DFT results

Formula & Space group & Theory & Volume [Å³/atom] & observed \\
\hline
In2GaCl3 & P-1 & r2SCAN+rVV10 & 26.9 & - \\
KF2 & C2 & DFT (r2SCAN) & 18.3 & - \\
monoclinic cesium rubidium beryllium iodide CsRbBeI$_4$ & P2$_1$/m, no. 11 & r2SCAN+rVV10 & 41.1 & - \\
tetragonal Mg-Ru-Sn compound MgRuSn$_4$ & I4/mcm, no. 140 & DFT (r2SCAN) & 21.6 & volume = 21.21 Å³/atom (diffraction) \\
LaAsSe3 & Pnma & DFT (r2SCAN) & 24.6 & - \\
orthorhombic tantalum chromium boride TaCrB & Pnma, no. 62 & DFT (r2SCAN) & 11.3 & - \\
Pd2PtZn2 & Cmmm & DFT (r2SCAN) & 14.7 & - \\
orthorhombic Sc-Mg-Hf compound Sc$_2$Mg$_2$Hf$_3$ & Cmmm, no. 65 & DFT (r2SCAN) & 23.6 & - \\
tetragonal Rb$_5$AuO$_2$Te & P4/mmm, no. 123 & r2SCAN+rVV10 & 33.1 & - \\
tetragonal Sr-Mg-Ni compound SrMg$_2$Ni$_2$ & I4/mmm, no. 139 & DFT (r2SCAN) & 20.2 & - \\
monoclinic strontium nickel uranium sulfide SrNiUS$_4$ & P2$_1$/m, no. 11 & DFT (r2SCAN) & 21.1 & - \\
ZrPd2Pt8 & C2/m & DFT (r2SCAN) & 15.6 & - \\
tetragonal Ca-Fe-In compound CaFeIn$_5$ & P4/mmm, no. 123 & DFT (r2SCAN) & 23.5 & - \\
tetragonal Cs-Mn-Bi compound CsMnBi & P4/nmm, no. 129 & r2SCAN+rVV10 & 35.1 & - \\
cubic barium lutetium gold oxide Ba$_2$LuAuO$_6$ & Fm-3m, no. 225 & DFT (r2SCAN) & 14.4 & - \\
monoclinic Ta-Rh-Pt compound Ta$_2$Rh$_2$Pt & C2/m, no. 12 & DFT (r2SCAN) & 15.6 & - \\
tetragonal Fe-Ru-Ga compound FeRu$_5$Ga$_4$ & P4/mmm, no. 123 & DFT (r2SCAN) & 13.4 & - \\
Pd5Zn & C2/m & DFT (r2SCAN) & 14.6 & - \\
rhombohedral Sc-Pd-Zn compound ScPd$_2$Zn$_2$ & R-3m, no. 166 & DFT (r2SCAN) & 15.5 & - \\
hexagonal strontium lanthanum platinum phosphide SrLaPt$_2$P$_2$ & P6$_3$/mmc, no. 194 & DFT (r2SCAN) & 21.6 & - \\
tetragonal lanthanum magnesium palladium phosphide La$_2$MgPd$_4$P$_3$ & P-4m2, no. 115 & DFT (r2SCAN) & 18.5 & - \\
AcRhAsN & P4/nmm & DFT (r2SCAN) & 18.1 & - \\
tetragonal strontium niobium phosphide SrNbP & P4/nmm, no. 129 & r2SCAN+rVV10 & 26.0 & - \\
tetragonal hafnium platinum antimonide HfPt$_6$Sb & P4/mmm, no. 123 & DFT (r2SCAN) & 16.4 & - \\
orthorhombic Y-Rh-Ga compound Y$_4$RhGa$_3$ & Pmm2, no. 25 & DFT (r2SCAN) & 23.2 & - \\
rhombohedral PrH$_2$Br & R-3m, no. 166 & r2SCAN+rVV10 & 17.8 & - \\
rhombohedral strontium aluminum germanide SrAl$_3$Ge$_3$ & R-3, no. 148 & DFT (r2SCAN) & 24.4 & - \\
tetragonal LaRu$_2$GeP & I4mm, no. 107 & DFT (r2SCAN) & 17.9 & - \\
hexagonal CsMgPO$_4$·6H$_2$O & - & r2SCAN+rVV10 & 9.6 & volume = 9.78 Å³/atom (293 K, diffraction) \\
Bi3In5S12 & Ia-3d & r2SCAN+rVV10 & 24.3 & - \\
monoclinic thallium neptunium bromide Tl$_3$NpBr$_7$ & Cm, no. 8 & r2SCAN+rVV10 & 33.7 & - \\
rhombohedral copper chromium titanium sulfide Cu$_2$CrTi$_3$S$_8$ & R-3m, no. 166 & DFT (r2SCAN) & 17.6 & - \\